Simulation summary

crystal	symmetry	system	method	result	expt.
rhombohedral ordered InSe0.5S0.5	R3m, #160	2D sheet, 2 monolayers	PBE+D3(BJ)	energy of cleavage 0.3 J m-2	-
trigonal scandium indium aluminum nitride Sc3In2AlN6	P3m1, #156	neutral N monovacancy (V_N) (site 4 of 6), 36-site supercell, all Δμ = 0 relative to the elemental phases	PET-OMat-S (machine-learned potential)	ΔE_f 3.2 eV	-
cubic cobalt nickel silicide CoNi3Si8	Pm-3m, #221	neutral Si monovacancy (V_Si), 24-atom supercell	vdW-DF2	N(E) within ~0.4 eV of E_F 0.284 states/eV per atom	-
2H-WSe2	P63/mmc	-	PBE+D3(BJ)	lattice parameter along the a axis 3.278 angstrom; lattice constant c 12.78 angstrom	a = 3.277, c = 12.947 Å (X-ray diffraction)